First-principles data

Compound, Space group, Case, Theory, Remark, Magnetic moment [μB/atom], expt.
NiS, No. 225, "+4.5% uniaxial strain along [111], other dimensions held", DFT-LDA, -, 0.0, -
FeCoNi, No. 44, -, GGA-PBE, -, 1.6, "Fe0.333Co0.333Ni0.333 (alloy, Fm-3m): saturation moment per atom 1.702 μB (5 K, SQUID magnetometry)"
DyTaO4, No. 13, -1% uniaxial strain along [010], r2SCANh, not the ground state, 0.8, -
Mn2STe, R-3m, -, r²SCAN, not the ground state, 2.4, -
Pr2O3, No. 164, -, HSE03, -, 0.8, -
TiRu2NbO8, No. 65, -, optB88-vdW, -, 0.2, -
L11 NiCu, No. 166, -1.2% biaxial strain in the (0001) plane, GGA-PBEsol, doubtful, 0.1, -
CrMnSnO6, No. 102, -, r²SCAN, -, 0.6, -
La2CrNiO6, No. 148, -, GGA-PBE, -, 0.4, -
VWSe2Te2, No. 187, on the lattice of TaWSe2Te2, rev-vdW-DF2, -, 0.1, -
MnTi3O7, No. 11, -, PBE+U, -, 0.0, -
HfWV2O8, No. 47, -, GGA-PBEsol, -, 0.3, -
VFe3N, P4/mmm, -0.5% biaxial strain in the (110) plane, DFT-LDA, -, 0.5, -
PdNi, No. 187, -, GGA-PBEsol, -, 0.6, -
Fe2Co3Pt, No. 65, -, GGA-PBE, -, 1.9, -
NiAs-type CrTe, P63/mmc, -1% biaxial strain in the (0001) plane, DFT-LDA, -, 1.7, unstrained CrTe (P63/mmc): saturation moment per atom 1.25 μB